DFT results

Compound  Symmetry  Case  Theory  Remark  Result  measured
Zr3Nb3Ir2  Pmm2  -  r2SCAN+SOC  -  N(E) within ~0.2 eV of EF 0.799 states/eV per atom  -
MoTlOF₂  P4/mmm  -  r2SCAN  -  calculated density 8.034 g cm⁻³; mean nearest-neighbour (NN) spacing 2.227 Å; lattice constant a 4.346 Å; cell length c 3.877 Å; mean distance d_avg of the 12 nearest atoms from the Tl site 2.966 Å  -
C6H4N2Se  P21/c  at 3 GPa  HSE06+D3(BJ)  -  cell volume per atom 10.2 Å3/atom  C6H4N2Se (P21/c) at ambient pressure: volume = 12.63 Å³/atom (291 K, diffraction)
PbSnO₃  I4/mcm  -1.5% biaxial strain in the (001) plane  LAK  -  computed E_gap 2.81 eV  unstrained PbSnO3 (Fd-3m): band gap = 2.8 eV (powder, UV-vis diffuse reflectance)
Sn₃P₄  P4̄3m  -  HSE06  -  lattice constant a 5.592 Å; calculated density 4.558 g cm⁻³; mean nearest-neighbour (NN) spacing 2.535 Å; shortest Sn–neighbor distance in the first coordination shell 2.535 Å; longest center-to-vertex distance in the Sn coordination polyhedron 2.535 Å  -
YRu₂Zn₃  P6/mmm  -  HSE06  -  cell volume per atom 16.5 Å3/atom  -
C₁₆H₂₄Br₄CuN₂  C2  -  r2SCAN+D3(BJ)  -  computed E_gap 0.99 eV  -
MnFe₂PtPd₂  P2/m  -  PET-OMat-S (machine-learned potential)  not the ground state  lowest optical-branch frequency at the BZ center (negative for an imaginary mode) 57.90 cm^-1  -
CuBiO₂  Immm  -  r2SCAN  -  cell volume per atom 16.5 Å3/atom  -
Ba₂ZrO₄  I4/mmm  on the lattice of Ba2AlO4  r2SCAN  -  c33 334.3 GPa; c44 26.25 GPa; ν (Hill average) 0.364  -
Y5InN6  P2/m  -  r2SCAN  -  electron band mass 0.29 mₑ  -
Y₃Cu₄Ge₄  Immm  +1.5% uniaxial strain along [001]  PBEsol  -  cell volume per atom 17.2 Å3/atom  -
Mn2CuAl2Ga  I4/mmm  -  PBEsol  -  cell volume per atom 12.8 Å3/atom  -
SnPt₃S₄Se₄  P3m1  at 0.5 GPa  GFN1-xTB (tight binding)  -  N(E) within ~0.4 eV of EF 0.456 states/eV per atom  -
NOClF₄  I4cm  at 1 GPa  PET-MAD-S 1.6+D3(BJ) (machine-learned potential)  -  cell volume per atom 13.3 Å3/atom  -
V2P  I4/mcm  -  PET-OMAD-S (machine-learned potential)  -  cell volume per atom 12.1 Å3/atom  -